At the r2SCAN meta-GGA level, CsCl-type LaAg (Pm-3m) shows a bulk modulus of 55 GPa. Measurements on it find a bulk modulus of 48.9 GPa (270 K, from measured elastic constants). At the PET-OMat-S (machine-learned potential) level, a free-standing 2D crystal of SnS2 (remark: without LO-TO splitting) shows a top optical phonon of 348 cm⁻¹. According to DFT (PBE), trigonal CdPbSeTe (No. 156) has a mean electron mass of 0.17 electron masses. At the DFT (PBE) level, cubic Sr2FeOsO6 (No. 225) (+3% biaxial strain in the (111) plane) shows a lattice constant a of 8.044 Å, a density of 6.612 g/cm³, a mean distance to the nearest neighbour of 2.140 Å, a shortest distance from Sr to its first shell of neighbours of 2.780 Å and a longest distance from Sr to its first shell of neighbours of 2.892 Å. According to DFT (PBEsol), W7Mo (P-4m2) has a lattice constant a of 5.037 Å, a lattice constant c of 5.015 Å, a density of 18.05 g/cm³ and a mean distance to the nearest neighbour of 2.587 Å. According to PBE+D3(BJ), Nb2Mo2SSe7 (P3m1) has a density of 6.631 g/cm³, a mean distance to the nearest neighbour of 2.540 Å, a lattice constant a of 3.331 Å, a lattice constant c of 25.09 Å and a mean distance from the Nb site to its 6 nearest neighbours of 2.577 Å. At the LAK level, tetragonal ZrTaC2 (No. 123) shows a volume of 12 Å³ per atom. According to PBE+D3(BJ), rhombohedral BiTaC2 (No. 160) has a volume of 19 Å³ per atom.